Computed values

DFT-PBEsol gives cubic scandium zirconium nitride ScZr₃N₄ [Pm3̄m] a bulk modulus of 258 GPa.
DFT (r2SCAN) gives tetragonal ordered Mg₀.₂Hg₀.₈Te [I4̄] an ion-clamped dielectric constant (r²SCAN) of 11.60.
Measurements on SrCu2O2 (I41/amd) find a band gap of 3.3 eV (298 K), a band gap of 3.2 eV (p-type) and a density of 5.51 g/cm³ (single crystal, direct density measurement). HSEsol gives tetragonal strontium copper oxide SrCu₂O₂ [I4₁/amd] a calculated Eg^dir of 3.09 eV, a calculated band gap with SOC of 3.04 eV, a density of 5.76 g/cm³ and a decomposition energy (negative if stable) of 0 meV atom⁻¹.
DFT (r2SCAN) predicts that cubic NbV₂ intermetallic [Fd3̄m] has a bulk modulus of 195 GPa.
DFT (r2SCAN) gives orthorhombic Ba₂Ag₄Cd₅ intermetallic [Fmmm] a total magnetic moment per atom of 0.00 μ_B/atom.
DFT (r2SCAN) predicts that the (112̄0) surface of rhombohedral Zr₃Co₈Al intermetallic [R3m] has a specific surface energy of 2.37 J m-2.
r²SCAN+rVV10 gives trigonal lithium cerium zinc arsenide LiCeZnAs₂ [P3m1] (remark: the magnetic order is undecided) a max. atomic moment of 1.01 Bohr magnetons, a magnetisation μ0M of 0.00 T and an energy gain of the FM state over the most stable alternative spin configuration of -1 meV per magnetic atom.
As measured, Pd3Ta (I4/mmm) has a volume of 15.01 Å³/atom (diffraction). DFT (r2SCAN) gives TiAl3-type Pd₃Ta a volume of 15.2 A^3/atom.
RPBE gives monoclinic manganese vanadium oxide Mn₂V₃O₈(1 0 0) surface [C2/m] (slab: large) a ΔE_ads(H₂O) at the RPBE level of -0.58 eV, a ΔE_ads(NH₃) at the RPBE level of -0.75 eV and a RPBE adsorption energy difference (H₂O minus NH₃) of 0.17 eV.
DFT (r2SCAN) predicts that the (5 1 1) surface of orthorhombic MnIr₂ intermetallic [Cmmm] has a specific surface energy of 2.62 J m-2.
hybrid DFT (HSE06) gives a neutral O vacancy (V_O) in hexagonal strontium tin oxide SrSn₃O₄ [P6̄2c] a change in net spin moment caused by a single vacancy of 0.00 Bohr magnetons.
r²SCAN+rVV10 gives the (11-20) surface of wurtzite HgTe [P63mc] a specific surface energy of 0.22 J m-2.
DFT (r2SCAN) gives hexagonal strontium tantalum oxide SrTa₄O₁₁ [P6₃22] a density of 7.81 g/cm³, a decomposition energy (negative if stable) of -15 meV atom⁻¹ and a cohesive energy per atom of 7.28 eV/atom.
the study of a defect (r²SCAN+rVV10, against HSE06's band edges) predicts that a Cu interstitial (Cuᵢ) in CdI2-type SiS₂ has a mid-gap defect formation energy in the most favourable chemical-potential limit of 0.14 eV and an energy to form the interstitial from its elemental reservoir at a mid-gap Fermi level of -0.05 eV.
DFT (r2SCAN) predicts that scheelite-type WBaO₄(0 0 1) surface has an electron affinity χ from a semilocal functional of 2.03 eV and a semilocal ionisation potential IP = E_vac − EV of 7.36 eV.
DFT (r2SCAN) predicts that rhombohedral Ti₂Co₃Sn₂ intermetallic [R3m] has an elongation of the equilibrium crystal shape of 1, a degree of flatness of the equilibrium particle shape of 1.061, a Wulff area fraction of the main facet family of 31 %, an area-weighted mean surface energy from the Wulff construction of 1.86 J m-2, a formation energy of a 5 nm nanoparticle of -0.126 eV/atom and a Wulff shape sphericity Ψ of 0.95.